Simulation summary

Task: estimate the hybrid DFT (HSE06) result for monoclinic BeMn3S4 (Cm).
Answer: average volume per atom 20 Å^3/atom

Experimentally, MgO (Fm-3m) has a volume of 9.44 Å³/atom (diffraction).
Task: estimate the DFT (PBEsol) result for hexagonal MgO (P63/m).
Answer: average volume per atom 14 Å^3/atom

Task: estimate the GFN1-xTB (tight binding) result for tetragonal Ga4As2BiP (I-4) (+1.6% isotropic strain within the (110) plane).
Answer: average volume per atom 27 Å^3/atom

Q: What does hybrid DFT (HSE06) give for monoclinic CaTiSnO5 (C2/c)?
A: The average volume per atom is 13 Å^3/atom.